Calculations on Pd₅ZnBi (P4/mmm) (+3% biaxial strain in the (001) plane) with DFT (LDA) (remark: doubtful) yield a density of states within about 0.2 eV of the Fermi level of 0.575 states/eV per atom.
With PBEsol+SOC, we obtain for ScMn₂P₂ (I4/mmm) a density of states within about 0.2 eV of the Fermi level of 0.804 states/eV per atom, a largest spin moment on one atom of 0.681 μB and a largest orbital moment on one atom, in size of 0.005 μB.
With LAK, we obtain for Pd₃TeSe₅ (R3) (remark: doubtful: it includes the strain energy of another functional's geometry) a formation energy of -0.2 eV per atom.
Calculations on KHgN3O6 (R3) with DFT (r2SCAN) yield a lowest optical phonon at the zone centre (negative if imaginary) of 60.03 cm⁻¹.
Calculations on WSn₄C₅ (P3m1) with PET-MAD-S 1.6 (machine-learned potential) yield a bulk modulus of 151 GPa.
When unstrained Co (Fm-3m) is measured, the volume is 11.13 Å³/atom (diffraction). With DFT (LDA), we obtain for beta-cobalt metal (-2% uniaxial strain along [001]) a volume of 10 Å³ per atom.
With DFT (r2SCAN), we obtain for Cu₂HgSiSeS₂Te (Cm) (+3% uniaxial strain along [001]) (remark: doubtful) a hole mass (harmonic mean over directions) of 0.742 m_e.
With DFT-PBEsol, we obtain for Cd2Hg2Se3Te (R3m) a lattice constant a of 4.396 Å, a lattice constant c of 42.98 Å, a density of 6.859 g/cm³ and a mean distance to the nearest neighbour of 2.665 Å.
Calculations on CdHgZn₂Te₂Se₂ (P1) with DFT-PBEsol yield a hole mass (harmonic mean over directions) of 0.088 m_e.
With DFT (r2SCAN), we obtain for LaMn₂GeSi (I4mm) (spins ferromagnetic) (remark: doubtful: it includes the strain energy of another functional's geometry) a formation energy of -0.5 eV per atom.
With DFT (r2SCAN), we obtain for Ba₃SrTa₂O₉ (P6₃/m) (+1.6% biaxial strain in the (0001) plane) (remark: doubtful) a hole mass (harmonic mean over directions) of 4.576 m_e.
With r²SCAN+D3(BJ), we obtain for MgGeO₃ (magnesium metagermanate) (P2₁/m) (-1.5% uniaxial strain along [010]) an electron effective mass of 0.39 electron masses.
Calculations on Cd₃Zn₅S₄Se₄ (P3m1) (at 2 GPa) with PET-OMAD-S (machine-learned potential) yield a volume of 22 Å³ per atom.
When unstrained PbO (P4/nmm) is measured, the smallest direct gap is 2.84 eV (300 K, optical absorption). Calculations on alpha-plumbous oxide (-1% uniaxial strain along [100]) with hybrid DFT (HSE06) yield a theoretical smallest direct gap of 3.270 eV.
With DFT-PBEsol, we obtain for In₂Al₄PSb₅ (P3m1) a reflectance at 589 nm of 41.86 %, a refractive index at 589 nm of 4.570, an extinction coefficient at 589 nm of 0.647, a refractive index at 193 nm of 0.806 and an extinction coefficient at 193 nm of 2.211.
With MS-B86bl, we obtain for Co₂CuAl₄ (C2/m) (remark: doubtful: it includes the strain energy of another functional's geometry) a formation energy of -0.2 eV per atom.
With MN15, we obtain for Ba₂Cu₂STeF₂ (P4mm) a theoretical smallest direct gap of 3.957 eV.
Calculations on BeTe (F-43m) (-1.2% uniaxial strain along [110]) with PET-MAD-S 1.6 (machine-learned potential) yield an energy relative to the unstrained cell of 0.971 meV/atom and a uniaxial stress, positive in tension of -1.185 GPa.
With DFT (LDA), we obtain for Rb₂PdO₂ (Immm) a transverse speed of sound in a polycrystal of 2.272 km/s and an elastic Debye temperature of 295.7 K.
With rVV10, we obtain for Sc₂OS₂ (P4/nmm) a volume of 18 Å³ per atom.
Calculations on Co₂Pd₆Ni (Fmmm) with GAM yield a density of states within about 0.2 eV of the Fermi level of 1.174 states/eV per atom, a spin polarisation near the Fermi level of -77.21 % and a largest spin moment on one atom of 2.198 μB.
Calculations on AgNiS₂ (P6₃/mmc) (+1.5% biaxial strain in the (0001) plane) with MS2 yield a density of states within about 0.2 eV of the Fermi level of 0.652 states/eV per atom.
With DFT-PBEsol, we obtain for Au₂CuAlTe₄ (C2) a theoretical band gap of 0.0 eV.
With SCAN+rVV10, we obtain for CuSn (P6/mmm) (remark: doubtful) a density of states within about 0.2 eV of the Fermi level of 0.393 states/eV per atom.